Simulation summary

1. Al1 Cu1 (space group P-6m2), (0001) biaxial strain, ε = +0.8%: SevenNet-l3i5 (machine-learned potential) cell volume per atom 13.6 A^3/atom; vs experiment: unstrained Al1 Cu1 (C2/m): volume = 14.03 Å³/atom (diffraction)
2. Ca1 O4 Pb1 V1 (space group I4mm): PET-OMat-S (machine-learned potential) lowest zone-centre optic mode frequency (negative when imaginary) 33.91 cm⁻¹